Simulation summary

crystal & symmetry & functional & volume [Å³ per atom] & measured \\
\hline
Ca$_{2}$BN$_{2}$F & P4/nmm & DFT (r2SCAN) & 13.6 & Ca2BN2F (Pnma): volume 13.91 Å³/atom (diffraction) \\
K2PdBrF3 & Pma2 & r2SCAN+rVV10 & 20.6 & - \\
Fe$_{4}$Ca$_{3}$O$_{9}$ & C2/m & r2SCAN+U & 11.3 & - \\
cesium fluoborate & Pnma & DFT (r2SCAN) & 17.7 & volume 18.14 Å³/atom (diffraction) \\
Ir$_{2}$ThAs$_{2}$ & P4/nmm & DFT-PBE & 18.7 & - \\
NiNa$_{2}$F$_{6}$ & P321 & r2SCAN+U & 13.0 & - \\
CoBrCl & Pmn2$_{1}$ & DFT (r2SCAN) & 21.8 & - \\
SnRh$_{4}$Ta$_{3}$ & P4/mmm & DFT-PBE & 16.1 & - \\
LaBa$_{3}$Sb$_{3}$ & R3c & r2SCAN+rVV10 & 38.5 & - \\
FeReO5 & C2/c & r2SCAN+U & 15.3 & - \\
Mn$_{2}$MgS$_{3}$ & P6$_{3}$/mcm & DFT (r2SCAN) & 17.4 & - \\
Cr$_{5}$As$_{3}$ & Pnma & r2SCAN+rVV10 & 15.6 & - \\
AlNiMg$_{2}$ & C2/m & DFT (r2SCAN) & 17.0 & - \\
WEuO$_{4}$Cl & C2/m & DFT (r2SCAN) & 18.4 & - \\
Mn$_{3}$KAsTe$_{2}$ & C2/m & DFT (r2SCAN) & 29.3 & - \\
Pa$_{2}$KCsSi$_{4}$O$_{14}$ & Amm2 & DFT (r2SCAN) & 17.1 & - \\